{"formula": "B3 (zinc blende) Al0.67Sc0.33N substitutionally doped with 2.08 cation% Ti and 2.08 anion% C", "case": "no applied stress, one SQS realization with cell contents Al31Sc16TiCN47", "xc": "r²SCAN+rVV10", "remark": "not checked against measurements", "cell parameter a [Å]": 4.540}
{"formula": "180° domain wall on (11-20) in R3c LiNb0.136Ta0.864O3", "case": "the Y wall, one random arrangement of 220 sites", "xc": "r²SCAN+rVV10", "unit-cell parameter a in the single-domain state [Å]": 5.116, "single-domain lattice parameter c [Å]": 13.774}
{"formula": "La10Si8O3", "sg": "P6/mmm", "expt.": "a = 10.975, c = 4.68 Å (298 K, diffraction)", "xc": "r²SCAN", "unit-cell edge length a [Å]": 10.984, "cell parameter along the c axis [Å]": 4.680}
{"formula": "ZnO, layered hexagonal structure, planar layers (constrained)", "case": "in-plane cell vectors of the wurtzite phase's (0001) plane scaled by +2% biaxial strain", "xc": "r²SCAN", "remark": "not checked against measurements", "cell parameter a [Å]": 3.300, "cell parameter c [Å]": 4.716}
{"formula": "layered hexagonal (held flat) Al0.75Sc0.25N with Zn on 2.08% of the cation sites and O on 2.08% of the anion sites", "case": "stress-free, one quasi-random Al35Sc12ZnN47O cell", "xc": "LDA", "remark": "not checked against measurements", "cell parameter a [Å]": 3.376, "cell parameter c [Å]": 4.207}
{"formula": "Gd-doped wurtzite AlN with Gd on 33.3% of cation sites", "case": "(0001) film, +1% biaxial strain, one Al32Gd16N48 SQS", "xc": "PBEsol", "remark": "not checked against measurements", "cell parameter a [Å]": 3.388, "cell parameter c [Å]": 5.165}
{"formula": "cation-vacancy-compensated O-doped zinc blende Al0.67Sc0.33N (O on 12.5% of anion sites, vacancies on 4.17% of cation sites)", "case": "no applied stress, one SQS realization with cell contents Al30Sc16N42O6", "xc": "LDA", "remark": "not checked against measurements", "cell parameter a [Å]": 4.480}
{"formula": "Lu-doped wurtzite AlN with Lu on 8.33% of cation sites", "case": "(0001) film, +1% biaxial strain, one Al44Lu4N48 SQS", "xc": "LDA", "remark": "not checked against measurements", "cell parameter a [Å]": 3.171, "cell parameter c [Å]": 4.935}
{"formula": "Sr-Hf co-doped wurtzite GaN with 25% Sr and 25% Hf on the cation sites", "case": "no applied stress, one SQS realization with cell contents Ga24Sr12Hf12N48", "xc": "HSE06", "remark": "not checked against measurements", "cell parameter a [Å]": 3.499, "cell parameter c [Å]": 5.423}
{"formula": "rutile-type TiO2–ZrO2 superlattice with (100) interfaces", "case": "layers 3 and 3 cation planes thick, unstressed P2 cell, in the ideal rutile frame", "xc": "LDA", "remark": "not checked against measurements", "lattice parameter along the a axis [Å]": 4.688, "unit-cell dimension b [Å]": 4.660, "unit-cell edge length c [Å]": 3.118, "volume per f.u. [Å^3]": 34.06, "maximum absolute deviation of the lattice angles α, β, γ from 90° [degrees]": 0.4}
{"formula": "rock salt Ga0.75Sc0.25N with La on 2.08% of the cation sites", "case": "stress-free, one quasi-random Ga35Sc12LaN48 cell", "xc": "PBEsol", "remark": "not checked against measurements", "cell parameter a [Å]": 4.324}
{"formula": "anatase TiO2", "case": "(112) film at -1% biaxial strain, space group C2/c, the ideal anatase cell's axes a ≤ b", "xc": "LDA", "remark": "not checked against measurements", "lattice parameter along the a axis [Å]": 3.738, "unit-cell dimension b [Å]": 3.738, "unit-cell edge length c [Å]": 9.412, "volume per f.u. [Å^3]": 32.86, "maximum absolute deviation of the lattice angles α, β, γ from 90° [degrees]": 1.0}